First-principles data

Task: estimate the MACE-MPA-0 (machine-learned potential) result for a free-standing 2D crystal of ordered W₀.₅Mo₀.₅Se₂ (in-plane εxx = εyy = -0.5%).
Answer: energy relative to the unstrained cell 0.773 meV/atom and mean in-plane stress, positive in tension -0.786 N/m

Q: What does B3LYP give for Sc₂GeHfO₇ (space group Cm)?
A: The theoretical band gap is 6.54 eV.

Task: estimate the GFN1-xTB (tight binding) result for WMoSSe₃ (space group P3m1) ((0001) in-plane biaxial strain of -0.75%).
Answer: electron effective mass 0.77 electron masses

Q: What does PBE give for Mg₂Cd₆S₃Se₅ (space group Cm) ((001) in-plane biaxial strain of -1%)?
A: The volume is 27.4 Å³ per atom.

Task: estimate the PBE result for B2 ScCd.
Answer: density of states within about 0.2 eV of the Fermi level 1.050 states/eV per atom, mean Fermi velocity 3.351 10⁵ m/s, shear modulus (Hill average) 31.62 GPa, Young's modulus (Hill average) 81.98 GPa, elastic constant C11 84.05 GPa and elastic constant C12 58.57 GPa

Task: estimate the PET-OMat-S (machine-learned potential) result for Mg4ZrSnSi2N8 (space group P1).
Answer: volume 12.6 Å³ per atom

Task: estimate the PET-MAD-S 1.6 (machine-learned potential) result for Zn2AsBr (space group P3m1).
Answer: formation energy -0.52 eV per atom

Q: What does r²SCAN give for SrLaCuO₄ (space group Cmmm)?
A: The formation energy is -2.52 eV per atom.

Task: estimate the LDA result for PbCaRu₂O₆ (space group I4̄2m).
Answer: formation energy -1.76 eV per atom

Task: estimate the AM05 result for iron monosilicide (FeSi) (space group F4̄3m).
Answer: density of states within about 0.2 eV of the Fermi level 1.535 states/eV per atom, mean Fermi velocity 1.960 10⁵ m/s, spin polarisation near the Fermi level -67.96 % and largest spin moment on one atom 1.065 μB

Q: What does PBEsol give for Co2Ni3Cu2 (space group Cm) (+1.6% uniaxial strain along [001])?
A: The longest distance from Cu to its first shell of neighbours is 2.575 Å and the mean transverse strain is -0.543 %.

Task: estimate the HSE06 result for InVS₂Se₂ (space group P3m1).
Answer: theoretical band gap 0.00 eV

Q: What does PBE give for CaRh₂O₄ (space group Fd3̄m) (+4.5% [111] uniaxial strain)?
A: The volume is 13.1 Å³ per atom.
Measurements on unstrained CaRh2O4 (Pnma) find a volume of 10.48 Å³/atom (diffraction).

Task: estimate the rev-vdW-DF2 result for ordered WS₀.₅Se₁.₅ (space group P3m1).
Answer: electron effective mass 0.49 electron masses

Q: What does vdW-DF give for TiNbO₄ (space group I4̄m2)?
A: The volume is 12.9 Å³ per atom.

Q: What does PBEsol give for LaB₂ (space group P6/mmm) ((112̄0) in-plane biaxial strain of +3%)?
A: The density of states within about 0.2 eV of the Fermi level is 0.534 states/eV per atom, the mean Fermi velocity is 5.644 10⁵ m/s and the mean in-plane stress, positive in tension is 4.146 GPa.

Task: estimate the PBE result for Na₅FBr₄ (space group I4/mmm).
Answer: formation energy -1.83 eV per atom

Q: What does PET-MAD-S 1.6 (machine-learned potential) give for ordered Mg₀.₅Zn₀.₅O (space group R3m) ((0001) in-plane biaxial strain of -0.8%)?
A: The volume is 11.7 Å³ per atom.

Task: estimate the PET-MAD-S 1.6 (machine-learned potential) result for MnNi2Ge2 (space group Cmcm) (-2% biaxial strain in the (100) plane).
Answer: volume 13.3 Å³ per atom

Task: estimate the PBEsol result for AgPt₂YO₄ (space group I4/mmm).
Answer: density of states within about 0.2 eV of the Fermi level 0.734 states/eV per atom

Q: What does r²SCAN give for rock-salt lead sulfide (relaxed from R3m)?
A: The shear modulus (Hill average) is 33.52 GPa, the Young's modulus (Hill average) is 84.91 GPa, the elastic constant C11 is 146.3 GPa, the elastic constant C12 is 17.77 GPa and the elastic constant C44 is 21.00 GPa.
When it is measured, the shear modulus is 31.9 GPa (295 K, Voigt-Reuss-Hill average of measured elastic constants), the Young's modulus is 84 GPa (cubic, 293 K, polycrystal average from single-crystal data), the C11 is 127 GPa (rock salt, 300 K), the C12 is 29.8 GPa (galena, single crystal, 298 K) and the C44 is 23 GPa (300 K).

Task: estimate the PBEsol result for HfTa₂O₆ (space group I4/mmm).
Answer: volume 10.3 Å³ per atom

Task: estimate the r2SCAN+D3(BJ) result for Al2SeS (space group R3m).
Answer: volume 23.2 Å³ per atom

Task: estimate the PBEsol result for Al₂NP (space group P3m1) (+2% biaxial strain parallel to (0001), zero out-of-plane strain) (remark: without LO-TO splitting).
Answer: highest zone-center phonon 632 cm⁻¹

Q: What does AM05+SOC give for simple cubic germanium?
A: The density of states within about 0.4 eV of the Fermi level is 0.482 states/eV per atom.

Task: estimate the PBE result for ordered MnSe₀.₅Te₀.₅ (space group R3m) (remark: not the ground state).
Answer: density 4.533 g/cm³, mean distance to the nearest neighbour 2.608 Å, lattice constant a 4.331 Å, lattice constant c 21.41 Å and mean distance from the Mn site to its 4 nearest neighbours 2.664 Å

Task: estimate the PBEsol result for a sheet of TaWS4 (+0.75% uniaxial strain in its plane, at right angles to a shortest lattice vector).
Answer: lowest optical phonon at the zone centre (negative if imaginary) 112.6 cm⁻¹

Task: estimate the LDA result for hcp silver (+1% [0001] uniaxial strain).
Answer: volume 16.2 Å³ per atom
When unstrained Ag (P63/mmc) is measured, the volume is 17.81 Å³/atom (diffraction).

Q: What does r²SCAN give for KScTi₂O₆ (space group Amm2)?
A: The volume is 11.8 Å³ per atom.

Task: estimate the PET-MAD-S 1.6 (machine-learned potential) result for Sn₂Mo₂N₅F₅ (space group Pm).
Answer: lowest optical phonon at the zone centre (negative if imaginary) -585.4 cm⁻¹

Task: estimate the PBEsol result for Cu₂SiO₄ (space group Fd3̄m).
Answer: density 5.473 g/cm³, mean distance to the nearest neighbour 1.784 Å, lattice constant a 8.103 Å and mean distance from the Cu site to its 6 nearest neighbours 2.078 Å

Q: What does PBEsol+D3(BJ) give for barium oxide (BaO) (space group P4/nmm) (using the PbO cell parameters)?
A: The electron effective mass is 0.44 electron masses.
Experimentally, unstrained BaO (phase not stated) has an electron mass of 0.86 m_e (500 to 700 K, polaron, Hall mobility).